DFT results

Compound, Symmetry, Case, Functional, Remark, Result, experiment
NbSiC2, #156, -, MACE-MPA-0 (machine-learned potential), -, lowest optical phonon frequency at Γ (imaginary shown as negative) 121.0 1/cm, -
ScSbSeTe2, -, atomically thin sheet, DFT (PBE), without LO-TO splitting, highest-frequency Γ mode without LO–TO splitting 238 1/cm, -
Sn3S2Se, P-3m1, -, DFT (PBEsol), -, mean atomic volume 24.6 A^3/atom, -
molybdenum vanadium carbide MoVC2, #51, +1% biaxial strain parallel to (010), DFT (PBE), -, density of states within about 0.2 eV of the Fermi energy 0.625 states/eV per atom; E_strained − E_unstrained 4.209 meV/atom; average of the two in-plane principal stresses (tension taken as positive) 6.756 GPa, -
lithium gallium germanide LiGaGe, #186, -1% biaxial strain parallel to (0001), DFT (PBEsol), -, calculated band gap 0.00 eV, -
scandium yttrium aluminum oxide ScYAl2O6, #155, -, MACE-MPA-0 (machine-learned potential), -, ΔEf -3.36 eV per atom, -
GaBP2, #115, -, DFT (PBE), -, mean atomic volume 16.2 A^3/atom, -
CdZnSeTe, #156, +0.75% biaxial strain parallel to (11-20), LAK, -, calculated min. direct gap 1.317 eV, -
Ta-W compound TaW2, #69, "+1.5% (001) biaxial strain, out-of-plane dimension fixed", SevenNet-0 (machine-learned potential), without LO-TO splitting, highest-frequency Γ mode without LO–TO splitting 159 1/cm, -
gallium aluminum arsenide Ga5AlAs6, #156, -1.2% biaxial strain parallel to (0001), PW91, -, calculated band gap 0.81 eV, -
Nb-Zr-Re compound Nb2ZrRe, #10, -, MACE-MPA-0 (machine-learned potential), -, lowest optical phonon frequency at Γ (imaginary shown as negative) 131.9 1/cm, -
fcc iridium, -, -, DFT (LDA), -, elastic stiffness c44 293.1 GPa; polycrystalline Poisson's ratio ν (Hill average) 0.244; vL (polycrystal) 5.671 km/s; shear sound speed (polycrystalline) 3.302 km/s; Debye temperature derived from elastic moduli 454.3 K, "C44 256 GPa (fcc, 298 K), Poisson's ratio 0.25 (polycrystal, 298 K), longitudinal speed of sound 5.38 km/s (298 K), transverse speed of sound 3.05 km/s (fcc), Debye temperature 429.62 K (cubic, 0 K, from elastic constants)"
tin, #221, -, DFT (PBEsol), -, mean atomic volume 27.7 A^3/atom, "Sn (I41/amd): volume 27.06 Å³/atom (298 K, diffraction)"
Cd3AlGaSnO8, #8, +1% biaxial strain parallel to (010), DFT (PBE), -, mean atomic volume 13.2 A^3/atom, -
SnS2O6, Pa-3, -, SevenNet-l3i5 (machine-learned potential), -, bulk modulus K 43 GPa, -
BiSb3Se6, #8, -, r²SCAN+rVV10, doubtful: the gap is so narrow that the bands may be crossed or inverted, calculated min. direct gap 0.022 eV, -
LiBSe2, #156, -, DFT (LDA), doubtful: the gap is so narrow that the bands may be crossed or inverted, calculated band gap 0.06 eV, -
WMo3Se8, Imm2, "+1.6% biaxial strain in the (010) plane, other dimensions held", PBE+D3(BJ), -, hole effective mass (harmonic mean over directions) 0.831 m₀; E_strained − E_unstrained 6.661 meV/atom; average of the two in-plane principal stresses (tension taken as positive) 3.423 GPa, -
scandium titanium oxide Sc4Ti3O12, #148, -, SevenNet-l3i5 (machine-learned potential), without LO-TO splitting, highest-frequency Γ mode without LO–TO splitting 741 1/cm, -
yttrium scandium gallium nitride YSc2GaN4, #139, -, DFT (PBEsol), without LO-TO splitting, highest-frequency Γ mode without LO–TO splitting 520 1/cm, -
tetragonal barium titanate, -, shear strain of +5.4% between the [110] and [001] directions, GW (G0W0 from PBE), "doubtful: the cells may differ in a second way, such as a distortion that only some of them made, so their differences needn't come from the stated change", calculated min. direct gap 4.115 eV, "unstrained BaTiO3 (tetragonal, P4mm): smallest direct gap 3.05 eV (single crystal, 298 K, from k^2 extrapolation, optical absorption edge)"
Co-Au-Bi compound CoAuBi4, #12, -, DFT (LDA), -, density of states within about 0.2 eV of the Fermi energy 0.621 states/eV per atom, -
indium gallium oxide InGa3O6, #146, uniaxial strain ∥ [0001]: -0.75%, PET-MAD-S 1.6+D3(BJ) (machine-learned potential), -, mean atomic volume 10.2 A^3/atom, -
tin germanide SnGe3, #164, +4.5% biaxial strain parallel to (0001), GFN1-xTB (tight binding), without LO-TO splitting, highest-frequency Γ mode without LO–TO splitting 238 1/cm, -
Pt7NiGe2Si6, #6, uniaxial strain ∥ [100]: -1.6%, SevenNet-0 (machine-learned potential), -, mean atomic volume 15.4 A^3/atom, -
SnGeTe2, -, sheet, RPBE, doubtful, conduction band minimum below the vacuum level 3.47 eV, -
silica, #46, -, revPBE+D3, doubtful: it relaxed to a cell whose proportions differ from the given one's by over 8%, hole effective mass (harmonic mean over directions) 3.247 m₀, -
magnesioferrite (magnesium ferrite), -, -, DFT (PBE), not the ground state, net magnetic moment μ 1.33 Bohr magnetons per atom, "saturation moment per atom 0.157 μB (spinel, 0 K)"
rhombohedral antimony, -, uniaxial strain ∥ [11-20]: -0.5%, DFT (PBEsol), -, "E_strained − E_unstrained 0.183 meV/atom; uniaxial stress (+ tensile, − compressive) -0.294 GPa", -
Zn2SnGeO6, #12, uniaxial strain ∥ [001]: -1%, DFT (r2SCAN), -, "E_strained − E_unstrained 1.060 meV/atom; uniaxial stress (+ tensile, − compressive) -2.647 GPa", -
copper gallium sulfide, #123, -, PBE+D3(BJ), without LO-TO splitting, highest-frequency Γ mode without LO–TO splitting 330 1/cm, "CuGaS2 (chalcopyrite, I-42d): highest zone-centre phonon 372 cm⁻¹ (Raman spectroscopy)"
niobium titanium tungsten oxide Nb2TiWO8, #8, -, SevenNet-0 (machine-learned potential), -, mean atomic volume 14.0 A^3/atom, -